First-principles data

formula	space group	system	theory	remark	result	expt.
ScZn2Zr	No. 123	neutral Zn_Zr, 32-atom cell	DFT-HSE06	-	near-Fermi-level density of states (DOS, window half-width ≈ 0.4 eV) 0.520 states/eV per atom	-
Cd3MgSSeTe2	No. 8	-	DFT-r2SCAN	-	vt (polycrystal) 1.760 km s⁻¹; θD from elastic constants 189.2 K	-
PtSe4	-	two-dimensional crystal	DFT-r2SCAN	-	a-axis lattice constant 4.994 angstrom; b-axis lattice constant 6.984 angstrom; distance between the outermost atomic planes 3.814 angstrom	-
CdHg6PbSe8	No. 6	-	SevenNet-0+D3(BJ) (machine-learned potential)	-	ω_max(Γ) of the simulation cell 175.0 cm-1; CdHg3Se4–PbHg3Se4 mixing energy (Pmn21 endmembers as reference) 1.621 meV/atom	-
TiNbGe	P4/nmm	Sc substituting for Ti, 1 in 8	r²SCAN+rVV10	-	near-Fermi-level density of states (DOS, window half-width ≈ 0.4 eV) 0.660 states/eV per atom	-
MnNiO6Sc2	No. 14	-	DFT-r2SCAN	not the ground state	a-axis lattice constant 4.986 angstrom; b-axis lattice constant 5.342 angstrom; lattice parameter c 8.811 angstrom	a = 4.999 Å (295 K, synchrotron powder XRD, on the paper's own axes)
AgMg3Pd12	No. 123	neutral V_Pd (site 2 of 5), 32-atom cell	DFT-r2SCAN	-	near-Fermi-level density of states (DOS, window half-width ≈ 0.4 eV) 0.796 states/eV per atom	-
BiBr6CsGe	No. 149	Te_Br, 1 in 18	DFT-r2SCAN	doubtful: it includes the strain energy of another functional's geometry	substitutional energy 2.16 eV	-
LiSn2BiSe4	P2/m	Zn substituting for Bi, 1 in 4	DFT-PBEsol	doubtful	substitutional energy 0.23 eV	-
MnFe2PdNi2	-	(110) film, about 7 Å thick, with Pt for the outermost Mn	DFT-HSE06	-	calculated band-gap energy 0.00 eV	-
Ti4MoCo3	P4/mmm	-	DFT-HSE06	-	near-Fermi-level density of states (DOS, window half-width ≈ 0.4 eV) 0.633 states/eV per atom	-
Ta2CN	P3m1	(11-20) surface, 4.8 Å film	DFT (LDA)	-	near-Fermi-level density of states (DOS, window half-width ≈ 0.2 eV) 0.391 states/eV per atom	-